DFT results

With PBE, we obtain for CsKTeCl6 [F-43m] (-2% uniaxial strain along [110]) a V/N of 32.4 Å³/atom.

Calculations on ordered InSe0.125S0.5Te0.375 [Cmm2] (+0.75% uniaxial strain along [001]) with PET-MAD-S 1.6 (machine-learned potential) yield a V/N of 29.1 Å³/atom.

Calculations on NiAuSn8 [C222] (-2.4% biaxial strain in the (100) plane) with SevenNet-l3i5 (machine-learned potential) yield a V/N of 24.4 Å³/atom.

With AM05, we obtain for ordered Cu3Sn0.5Si0.5 [Pmm2] (+1.2% uniaxial strain along [010]) a V/N of 12.8 Å³/atom.

Calculations on ordered BaZr0.5Ti0.5O3 [Fm-3m] (+0.8% biaxial strain in the (110) plane) with PBE yield a V/N of 14.4 Å³/atom.

Calculations on K2LiAs [P6_3/mmc] with PBEsol yield a V/N of 28.8 Å³/atom.

With rigid-ion Morse (force field), we obtain for 2H-ScCuO2 [P6_3/mmc] (+2.4% biaxial strain in the (10-10) plane) a V/N of 13.1 Å³/atom. Experimentally, unstrained ScCuO2 (P63/mmc) has a volume of 12.79 Å³/atom (300 K, diffraction).

With PBE, we obtain for HfMo2N3 [P-3m1] a V/N of 10.7 Å³/atom.

With MACE-MPA-0 (machine-learned potential), we obtain for ordered Hf0.5Ti0.5SnO4 [P3m1] (+1.5% uniaxial strain along [0001]) a V/N of 28.9 Å³/atom.

Calculations on ordered Cd0.5Zn0.5O [P4/mmm] with PBE yield a V/N of 12.0 Å³/atom.

With BLYP, we obtain for α-germanium a V/N of 25.7 Å³/atom. Experimentally, it has a volume of 22.64 Å³/atom (298 K, diffraction).

Calculations on LiSbSe2 [I4_1/amd] (+0.75% biaxial strain in the (100) plane) with PBEsol yield a V/N of 22.7 Å³/atom.

With PBEsol, we obtain for wurtzite gallium phosphide a V/N of 20.1 Å³/atom. In experiments on GaP (F-43m), the volume is 20.24 Å³/atom (diffraction).

With PBE, we obtain for Ga3AlN4 [Cm] a V/N of 11.5 Å³/atom.

With PBEsol, we obtain for MgCdZnO3 [Cm] (+1% uniaxial strain along [001]) a V/N of 13.2 Å³/atom.

Calculations on MgO [Fm-3m] (at 1.5 GPa) with PBE yield a V/N of 9.5 Å³/atom. Experiment gives MgO (Fm-3m) at ambient pressure a volume of 9.34 Å³/atom (diffraction).

With PBE, we obtain for ZrSiC2 [R3m] (+4.5% biaxial strain in the (0001) plane) a V/N of 14.3 Å³/atom.

Calculations on ordered In0.5Al1.5O3 [Cm] (-0.8% biaxial strain in the (001) plane) with PBEsol yield a V/N of 9.9 Å³/atom.

Calculations on PbMgS2 [R3m] with rev-vdW-DF2 yield a V/N of 28.1 Å³/atom.

Calculations on Fe2PdPt [P3m1] with EAM (force field) yield a V/N of 13.1 Å³/atom.

Calculations on WMoN2 [Pmm2] (+1.5% biaxial strain in the (010) plane) with PET-OMat-S (machine-learned potential) yield a V/N of 10.4 Å³/atom.

Calculations on GeSi2O6 [C2] with r2SCAN yield a V/N of 12.9 Å³/atom.

With PBEsol, we obtain for NiCo2Te4 [Fd-3m] a V/N of 20.3 Å³/atom.

Calculations on Ag2HgO2 [I4/mmm] with PBEsol yield a V/N of 15.2 Å³/atom. When Ag2HgO2 (P43212) is measured, the volume is 16.05 Å³/atom (diffraction).

Calculations on manganese (Mn) [Im-3m] with rev-vdW-DF2 yield a V/N of 10.6 Å³/atom. Experiment gives Mn (I-43m) a volume of 12.20 Å³/atom (diffraction).

With r2SCAN, we obtain for hafnium germanate (HfGeO4) [P-4m2] a V/N of 10.5 Å³/atom. When HfGeO4 (I41/a) is measured, the volume is 10.34 Å³/atom (diffraction).

Calculations on ordered ZrS0.5Se0.75Te0.75 [P3m1] with LDA yield a V/N of 24.8 Å³/atom.

With r²SCAN+D3(BJ), we obtain for silicon carbide (SiC) [Imm2] a V/N of 10.5 Å³/atom. Experimentally, SiC (R3m) has a volume of 10.36 Å³/atom (diffraction).

Calculations on Ti2P [P-62m] with RPBE yield a V/N of 15.2 Å³/atom.

With r2SCAN, we obtain for Ta3WC2 [P-3m1] (P-3m1 order with 12% unlike pairs) a V/N of 13.5 Å³/atom.

Calculations on ordered Sc0.5In0.5N [C2/m] with LDA yield a V/N of 11.7 Å³/atom.

With MACE-MPA-0 (machine-learned potential), we obtain for vacancy-ordered double perovskite Cs2SnCl6 [Fm-3m] a V/N of 34.6 Å³/atom. As measured, Cs2SnCl6 (Fm-3m) has a volume of 30.97 Å³/atom (diffraction).